DFT results

## CoCsC4O4 in I-4, biaxially strained by -1.5% in the (001) plane
DD-r2SCANH results
calculated band gap Eg: 6.63 eV

## WTeO6 in P-3
DFT (PBEsol) results
onset of the high-absorption region (α ≥ 10/μm): 2.441 eV
reflectance at 589 nm: 27.75 %
real refractive index (589 nm): 3.223
k at 589 nm: 0.107
real refractive index (193 nm): 1.390
k at 193 nm: 0.737

## Rh2MnYLa in Pmmm
DFT (PBEsol) results
calculated band gap Eg: 0.00 eV

## CdZnCaTeO6 in R3
B3PW91 results
onset of the high-absorption region (α ≥ 10/μm): 5.087 eV
reflectance at 589 nm: 9.441 %
real refractive index (589 nm): 1.887
k at 589 nm: 0.000
real refractive index (193 nm): 2.111
k at 193 nm: 0.441

## ordered Al0.875In0.125P in P-3m1
r2SCAN meta-GGA results
reflectance at 589 nm: 47.28 %
real refractive index (589 nm): 5.065
k at 589 nm: 1.283
real refractive index (193 nm): 1.266
k at 193 nm: 3.158

## FeMn2Si in I4/mmm
DFT (PBEsol) results
remark: doubtful
magnetization M: 0.50 μB/atom

## NaBCl4 in Cmcm
DFT-LDA results
formation energy: -1.44 eV/atom

## InLi2KF6 in R-3
GW (G₀W₀@r2SCAN) results
calculated minimum vertical band gap: 9.989 eV

## hexagonal Ni2In in P63/mmc
DFT (PBEsol) results
mean atomic volume: 13.5 Å³ per atom
experiment: volume = 12.97 Å³/atom (diffraction)

## MgLi2F4 in Cmmm
r2SCAN meta-GGA results
remark: doubtful
directional harmonic mean hole mass ⟨1/mh*⟩⁻¹: 3.320 m₀

## Ga4AuAgLa2 in Amm2
HSE06 hybrid DFT results
mean atomic volume: 21.3 Å³ per atom

## TaBiBa2O6 in C2/m
HSE06 hybrid DFT results
calculated band gap Eg: 3.53 eV
experiment: TaBiBa2O6 (R-3): band gap = 3.2 eV (film, 40 nm, optical absorption)